First-principles data

At the r2SCAN+U+rVV10 level, Cl₉Fe₂K₃ in C2 shows a mean atomic volume of 24.6 Å^3/atom.

According to PBE+U, Mn5Nb2O12 in R-3 has a mean atomic volume of 11.6 Å^3/atom.

According to r2SCAN+rVV10, CsNb₂RuTe₆ in P2₁/m has a mean atomic volume of 33.9 Å^3/atom.

According to DFT-r2SCAN, WSbO5F in Ima2 has a mean atomic volume of 17.2 Å^3/atom.

According to r2SCAN+rVV10, GeLa₂Se₃Th in Cc has a mean atomic volume of 26.2 Å^3/atom.

According to DFT-r2SCAN, Co₂Fe₂Mn in R3̄m has a mean atomic volume of 11.8 Å^3/atom.

According to r2SCAN+U, K2CrO4 in Fd-3m has a mean atomic volume of 16.2 Å^3/atom. Experimentally, K2CrO4 (Pnma) has a volume of 16.84 Å³/atom (diffraction).

At the DFT-r2SCAN level, half-Heusler lithium zinc phosphide shows a mean atomic volume of 15.5 Å^3/atom. Measurements on it find a volume of 16.08 Å³/atom (diffraction).

At the r2SCAN+rVV10 level, CaO₄Sr₃ in Cmmm shows a mean atomic volume of 16.2 Å^3/atom.

At the r2SCAN+rVV10 level, Rb4LiCl5 in P4/m shows a mean atomic volume of 28.2 Å^3/atom.

According to r2SCAN+rVV10, lithium tetrafluoroborate in P4̄2m has a mean atomic volume of 11.0 Å^3/atom. Experiment gives LiBF4 (P3121) a volume of 12.67 Å³/atom (200 K, diffraction).

According to r2SCAN+D4, Bi₅I₅S₃Se₂ in Cm has a mean atomic volume of 34.0 Å^3/atom.